- barium nickel fluoride in Cmc2₁, No. 36: PBEsol volume 14.3 Å³/atom; vs lab value: volume 14.59 Å³/atom (296 K, diffraction)
- GeSi₇ in C2/m, No. 12: r2SCAN volume 20.4 Å³/atom
- Ti-Al compound TiAl₄ in R3̄m, No. 166: PET-OMAD-S (machine-learned potential) volume 16.2 Å³/atom
- FeCo₄ZnO₈ (iron cobalt zinc oxide) in R3m, No. 160: PBEsol volume 9.2 Å³/atom
- tantalum diarsenide in C2/m, No. 12: PBEsol volume 17.7 Å³/atom
- SrCdSi₃ (strontium cadmium silicide) in I4mm, No. 107: PBE volume 21.6 Å³/atom
- Co3Ni3Sn4Te2S2 in Cm: r2SCAN volume 17.3 Å³/atom
- Mn-Fe-Pt-Ni compound MnFe₃Pt₅Ni₇ in P2, No. 3: PBEsol volume 12.3 Å³/atom
- HfSnS₂Se₂ in P2/m, No. 10: PBE+D3(BJ) volume 23.6 Å³/atom
- TiNbCN in R3m, No. 160: MACE-MPA-0 (machine-learned potential) volume 10.4 Å³/atom
- antifluorite potassium sulfide: PBEsol volume 33.0 Å³/atom; vs lab value: volume 33.65 Å³/atom (diffraction)
- Hf-Zr-Al-Ga compound Hf₈Zr₄AlGa₃ in Fmm2, No. 42: PET-OMat-S (machine-learned potential) volume 20.9 Å³/atom